Computed values

## cubic BN
PBE results
modulus of rigidity (Hill average): 382.2 GPa
E_VRH: 855.4 GPa
C11: 781.4 GPa
C12: 170.6 GPa
C44: 444.1 GPa
Poisson's ratio ν_H in the Hill approximation: 0.119
measured: shear modulus 405 GPa (cubic, polycrystal, 298 K, binderless sintered, grain size 2-12 um), Young's modulus 850 GPa (cubic, polycrystal, bulk, 100 nm indent depth, nanoindentation), C11 820 GPa, C12 190 GPa (cubic, 298 K), C44 480 GPa (cubic), Poisson's ratio 0.15 (cubic)

## YScGaN₃ in P3m1, No. 156, -2.25% (0001) biaxial strain, out-of-plane dimension fixed
mBJ results
direction-averaged hole mass m_h (harmonic mean): 0.764 m0

## GaBNP in P3m1, +3.6% biaxial strain in the (0001) plane
PBEsol results
remark: doubtful: the gap is so narrow that the bands may be inverted
conduction-band effective mass: 0.22 m0

## δ-TiH2 in Fm-3m, +2% biaxial strain in the (001) plane
r2SCAN results
c-axis resistivity–mean free path product: 14.37 10⁻¹⁶ Ω m²
E_strained − E_unstrained: -3.563 meV per atom
direction-averaged in-plane stress σ_ip (positive for tension): -1.071 GPa

## CaF2-type NiSi₂, 6 GPa
GFN1-xTB (tight binding) results
remark: without LO-TO splitting
highest Γ-point phonon frequency: 234 cm^-1

## B1 ScN, under biaxial strain of -1.2% in the (001) plane
PBEsol results
DOS within ~0.2 eV of E_F: 0.031 states/eV per atom
E_strained − E_unstrained: 5.052 meV per atom
direction-averaged in-plane stress σ_ip (positive for tension): -6.211 GPa

## zinc-blende InP in F4̄3m, No. 216, under biaxial strain of +0.75% in the (111) plane
GW (G0W0 from PBEsol) results
calculated direct gap E_g,dir: 1.042 eV
measured: unstrained InP (cubic (-43m), F-43m): band gap 1.35 eV

## TiTaW₂ in P4mm, No. 99
optB88-vdW results
calculated band gap: 0.00 eV

## cubic CdTe, uniaxially strained by -1.5% along [001]
r2SCAN results
direction-averaged hole mass m_h (harmonic mean): 0.204 m0
E_strained − E_unstrained: 0.579 meV per atom
uniaxial stress (tension positive): -0.342 GPa
measured: unstrained CdTe (F-43m): hole mass 0.63 m_e

## ScRu in Pm3̄m, No. 221, in the ScAg lattice
PBEsol results
DOS within ~0.2 eV of E_F: 1.193 states/eV per atom
average Fermi velocity: 4.339 10⁵ m/s

## gamma-TiAl in P4/mmm, at 6 GPa
r2SCAN results
calculated band gap: 0.00 eV
measured: TiAl (phase not stated) at ambient pressure: band gap 0 eV (metallic, no gap)

## Na₂HgS₂ in I4/mmm, No. 139
HSE06@PBE results
calculated band gap: 2.53 eV

## MoCo₂Al in P4/mmm, No. 123
LDA results
ΔE_f: -0.35 eV/atom

## ZB GaAs, -4.5% (111) biaxial strain, out-of-plane dimension fixed
GFN1-xTB (tight binding) results
E_strained − E_unstrained: 46.80 meV per atom
direction-averaged in-plane stress σ_ip (positive for tension): -7.874 GPa

## InAl₂PAs₂ in I4̄m2, No. 119
LDA results
direction-averaged hole mass m_h (harmonic mean): 0.196 m0

## half-Heusler TiPtGe in F-43m
PBEsol results
lattice parameter a: 5.918 Å
volumetric mass density: 10.11 g/cm³
mean distance to the closest neighbouring atom: 2.563 Å
measured: a = 5.935 Å (powder, diffraction)

## RuIr in P4/mmm
PET-OMAD-S (machine-learned potential) results
remark: without LO-TO splitting
highest Γ-point phonon frequency: 167 cm^-1

## WMo2Ru in Fm-3m
PBEsol results
incompressibility: 298 GPa

## rock-salt PbSe in Fm3̄m, No. 225, uniaxially strained by -3% along [001]
PBEsol results
E_strained − E_unstrained: 12.54 meV per atom
uniaxial stress (tension positive): -4.949 GPa

## Ag in Fm-3m, +0.75% biaxial strain in the (001) plane
PBEsol results
c-axis resistivity–mean free path product: 8.371 10⁻¹⁶ Ω m²

## AuPd₂In in P3̄m1, No. 164
PBEsol results
calculated band gap: 0.00 eV

## Hf₂VCN₂ in P3m1, No. 156
PET-OMat-S (machine-learned potential) results
remark: without LO-TO splitting
highest Γ-point phonon frequency: 640 cm^-1

## BiIn2 in Fm-3m
PBE results
average volume per atom: 34.7 A^3/atom

## SrGaSnH in P3m1, No. 156, uniaxially strained by +1.5% along [0001]
HSE06@PBE results
calculated band gap: 0.91 eV